{"formula": "(11-20)-oriented ClCs2PTi surface", "sg": "P-6m2", "case": "6.4 Å film", "xc": "DFT-r2SCAN", "largest single-site spin moment (m_max) [μ_B]": 0.783}
{"formula": "ZnCo3Br8", "case": "sheet", "xc": "DFT-r2SCAN", "largest single-site spin moment (m_max) [μ_B]": 2.591}
{"formula": "Sr3ZrTiRuO9", "sg": "P3m1", "xc": "HSEsol", "largest single-site spin moment (m_max) [μ_B]": 1.143}
{"formula": "Ag2CdO4", "sg": "I4_1/amd", "case": "neutral Ag-site vacancy, 28-atom cell", "xc": "DFT-PBE", "largest single-site spin moment (m_max) [μ_B]": 0.443}
{"formula": "ordered In0.5Ga0.5As", "sg": "P3m1", "case": "neutral In-on-As antisite defect (next to 3 Ga and 1 In), 36-atom cell", "xc": "DFT-HSE06", "largest single-site spin moment (m_max) [μ_B]": 0.000}
{"formula": "ordered W0.5Mo0.5O3", "sg": "P4cc", "case": "N substitutional on O (next to 1 W), 1 in 24", "xc": "rSCAN", "largest single-site spin moment (m_max) [μ_B]": 0.541}
{"formula": "MnAlO3", "sg": "P-1", "xc": "PW91+U", "largest single-site spin moment (m_max) [μ_B]": 3.791}
{"formula": "NbS8VW2", "sg": "Pmm2", "case": "As substitutional on S (next to 2 Nb and 1 W), 12.5% As", "xc": "revTPSS", "remark": "doubtful", "largest single-site spin moment (m_max) [μ_B]": 0.011}
{"formula": "BaCr2As2", "sg": "I4/mmm", "case": "(101) surface, 3.9 Å film", "xc": "DFT-PBE", "remark": "not the ground state", "largest single-site spin moment (m_max) [μ_B]": 3.561}
{"formula": "chromium silicon tritelluride", "sg": "R-3", "xc": "DFT-PBE", "largest single-site spin moment (m_max) [μ_B]": 2.900, "experimental value": "ordered moment = 2.8 μB (rhombohedral van der Waals layered, single crystal, for Cr, 2 K, isothermal magnetization)"}
{"formula": "CoFe2", "sg": "Cmmm", "case": "(010) surface, 11.8 Å film", "xc": "DFT (LDA)", "largest single-site spin moment (m_max) [μ_B]": 2.679}
{"formula": "potassium aluminium molybdate", "sg": "P-3m1", "case": "neutral native Mo interstitial, 36-atom cell", "xc": "DFT-PBE", "remark": "doubtful", "largest single-site spin moment (m_max) [μ_B]": 1.729}
{"formula": "BaCuO3Sr", "sg": "Pmmn", "xc": "DFT-r2SCAN", "remark": "doubtful", "largest single-site spin moment (m_max) [μ_B]": 0.156}
{"formula": "MoTiS3Te", "sg": "P3m1", "xc": "PBE+D3(BJ)", "largest single-site spin moment (m_max) [μ_B]": 0.202}
{"formula": "BiFeO6Sc2", "sg": "R3", "xc": "DFT-PBEsol", "largest single-site spin moment (m_max) [μ_B]": 3.932}
{"formula": "(11-20)-oriented gadolinium oxyselenide surface", "sg": "P-3m1", "case": "5.8 Å film", "xc": "DFT-PBEsol", "largest single-site spin moment (m_max) [μ_B]": 6.776}
{"formula": "Fe2O9Se3", "sg": "P6_3/m", "xc": "rSCAN", "remark": "not the ground state", "largest single-site spin moment (m_max) [μ_B]": 4.111}
{"formula": "MnMoO4", "sg": "P2/c", "xc": "DFT (LDA)", "remark": "not the ground state; doubtful: the moment doesn't fit the electron count, so bands are partly filled on this k-mesh", "largest single-site spin moment (m_max) [μ_B]": 2.080}
{"formula": "(11-20)-oriented MnTe2Zn surface", "sg": "R3m", "case": "8.7 Å film", "xc": "DFT-PBEsol", "remark": "not the ground state", "largest single-site spin moment (m_max) [μ_B]": 4.286}
{"formula": "filled skutterudite Fe4LaSb12", "xc": "DFT-r2SCAN", "largest single-site spin moment (m_max) [μ_B]": 0.530}
{"formula": "CdCu2F8Zn", "sg": "I422", "xc": "DFT-r2SCAN", "largest single-site spin moment (m_max) [μ_B]": 0.769}
{"formula": "CsH6KMn", "sg": "F-43m", "xc": "AM05", "largest single-site spin moment (m_max) [μ_B]": 3.067}
{"formula": "Ba4O10PtTi2", "sg": "Cmce", "case": "K substitutional on Ba (9-fold site), 1 in 8", "xc": "DFT-r2SCAN", "largest single-site spin moment (m_max) [μ_B]": 0.196}
{"formula": "K2NiF4-type MnO4Sr2", "case": "neutral Mn-on-Sr antisite defect, 28-atom cell", "xc": "DFT-r2SCAN", "remark": "doubtful: two programs disagree under PBEsol", "largest single-site spin moment (m_max) [μ_B]": 4.484}